crystal	symmetry	system	theory	result	measured
monoclinic Cu₂GeS₃	-	-	r²SCAN, harmonic	r2SCAN wavenumber of the lowest Γ-point optical phonon (negative when imaginary) 68 1/cm; highest q = 0 phonon frequency from the analytic part of the r2SCAN dynamical matrix 398 1/cm; lowest phonon frequency at cell-doubling wave vectors from r2SCAN (negative values denote imaginary modes) 53 1/cm; frequency of the most unstable phonon mode from r2SCAN (negative, or 0 if all modes are stable) 0 1/cm; phonon cutoff frequency from r2SCAN 408 1/cm; mode-averaged phonon frequency ω_avg from the r2SCAN meta-GGA 208 1/cm	-
N₂Nd₄S₃	C2/m	-	r²SCAN	cell volume per atom 23.9 Å³/atom	-
Ba₂PdSr	Pnma	-	r²SCAN	ΔE_f -0.32 eV per atom	-
Ba₃Cr₂S₆	R-3c	-	r²SCAN	calculated bandgap energy 1.29 eV	-
La₄O₂₂Si₄Ti₅	C2/m	-	r²SCAN+U	ΔE_f -3.46 eV per atom	-
Hg8Cd7RuTe8Se8	P1	-	r²SCAN+rVV10	bulk modulus K 47 GPa	-
Ca₂IrO₆Pt	P2₁/c	-	r²SCAN	ΔE_f -1.80 eV per atom	-
Sr3NiZn2	Pnma	(201) surface	r²SCAN+rVV10	surface energy σ 0.62 J m⁻²	-
CPbZr₂ MAX phase	-	(10-11) slab	r²SCAN	surface energy σ 1.63 J m⁻²	-
CuGe₄Zr₂	Cmcm	-	r²SCAN	shear modulus G 82 GPa; Young modulus 201 GPa	-
InNbO₃	P1	-	HSE06	calculated minimum direct band gap 1.65 eV; calculated E_gap with SO coupling 1.12 eV; ρ_calc 5.64 g cm⁻³; energy relative to competing phases 69 meV/atom	-
Ga₄Sb₂SnTe	I-42m	-	HSE06	calculated bandgap energy 0.67 eV	-
O₃PaRb	Pm-3m	-	r²SCAN+rVV10	bulk modulus K 147 GPa	-
Bi₂Se	P-3m1	-	r²SCAN+rVV10	ρ_calc 8.67 g cm⁻³; energy relative to competing phases 7 meV/atom; E_coh per atom 2.84 eV per atom; N(E_F) 0.05 per eV per atom	-
trirutile NiO₆Sb₂	-	-	r²SCAN+U	cell volume per atom 11.2 Å³/atom	-
CuPt₂Sn	P4/mmm	-	r²SCAN	ρ_calc 15.28 g cm⁻³; energy relative to competing phases 60 meV/atom; E_coh per atom 4.97 eV per atom; N(E_F) 0.29 per eV per atom	-
As₂KTc₃	C2/m	-	r²SCAN	shear modulus G 31 GPa; Young modulus 81 GPa	-
epsilon-InSe	P-6m2	-	a fit to the RPA's screening (on r²SCAN's bands)	screening wave vector 1.16 Å⁻¹	-
Al₁₄Mg₃O₂₄	Cm	-	r²SCAN+rVV10	electron DOS mass 0.40 mₑ; hole density-of-states effective mass 10.55 mₑ; minimum energy separation to the next conduction band for states near the CBM 2.14 eV; m*_e along the lightest axis 0.40 mₑ; largest principal value of the conduction-band effective mass tensor 0.41 mₑ; absolute CBM offset between spin channels 0.00 eV	-
CdCu₂GeS₄	Pc	-	HSE06	calculated minimum direct band gap 1.70 eV; calculated E_gap with SO coupling 1.70 eV	CdCu2GeS4 (orthorhombic wurtzite-like, Pmn21): band gap 2.05 eV (quoted from earlier experiment)
Ca₂Ge₃La₃	P6₃/mcm	-	r²SCAN	cell volume per atom 29.4 Å³/atom	-
AlGe₃Rh₄	R3	(11-20) slab	r²SCAN	surface energy σ 1.44 J m⁻²	-
B2Te3	Imm2	-	r²SCAN+rVV10	magnetization M 0.00 μ_B/atom	-
GaLa₃Se₂	Immm	-	r²SCAN+rVV10	bulk modulus K 65 GPa	-
Cu₂O₂Sr	I4₁/amd	neutral point defect V(O), O-rich	r²SCAN	E_form 4.23 eV	-
Ba4IrO6	R-3c	-	r²SCAN	cell volume per atom 17.4 Å³/atom	-
Ru₆₃Te	Fmm2	no spin	r²SCAN	ΔE_f 0.03 eV per atom	-
HfRh₃Zr₂	Immm	-	r²SCAN+rVV10	magnetization M 0.00 μ_B/atom	-
Co₈Ga	I4/mmm	-	r²SCAN	max. atomic moment 1.87 μB; saturation magnetisation μ_0M_s 1.63 T; magnitude of the spin polarisation of the Fermi-level density of states 52 %; FM stabilisation energy against the most favourable competing order 193 meV per magnetic atom	-
hcp Cd	-	-	r²SCAN+rVV10	magnetization M 0.00 μ_B/atom	-
Hg₁₇Mg₁₈S₃₆Zn	C2	-	r²SCANh	ρ_calc 4.88 g cm⁻³; energy relative to competing phases 34 meV/atom	-
AlSi₂Zr₂	P4/mbm	(310) slab	r²SCAN	work function Φ 3.84 eV	-